Simulation summary

Task: estimate the a hybrid's calculation of manganese's light (HSE06 ΔSCF on r2SCAN+U's structure, scaled to measurement) result for strontium sulfate (Cmcm, no. 63).
Answer: E_em(Mn²⁺) 2.54 eV